DFT results

When CdHg₂SeTe₂ (space group P3m1) is calculated with DFT-r2SCAN, the average volume per atom is 33 Å^3/atom.

We ran SevenNet-0 (machine-learned potential) on K2PbSnF6 (space group P4/mmm) and found that its average volume per atom is 22 Å^3/atom.

We ran DFT (LDA) on VReS₄ (space group P6̄m2) (under 6 GPa) and found that its average volume per atom is 15 Å^3/atom.

When NiAu (space group C2/m) ((100) in-plane biaxial strain of -3%) is calculated with SevenNet-l3i5 (machine-learned potential), the average volume per atom is 14 Å^3/atom.

When NaCl-type stannous telluride is calculated with DFT-r2SCAN, the average volume per atom is 32 Å^3/atom. In experiments on it, the volume is 31.11 Å³/atom (diffraction).

When Cu4CoPtNi2 (space group P4mm) is calculated with PET-OMat-S (machine-learned potential), the average volume per atom is 12 Å^3/atom.

We ran optB88-vdW on Pd₅AuSn₂ (space group Amm2) and found that its average volume per atom is 17 Å^3/atom.

We ran PET-OMAD-S (machine-learned potential) on CuAlAsBr (space group I2₁2₁2₁) and found that its average volume per atom is 23 Å^3/atom.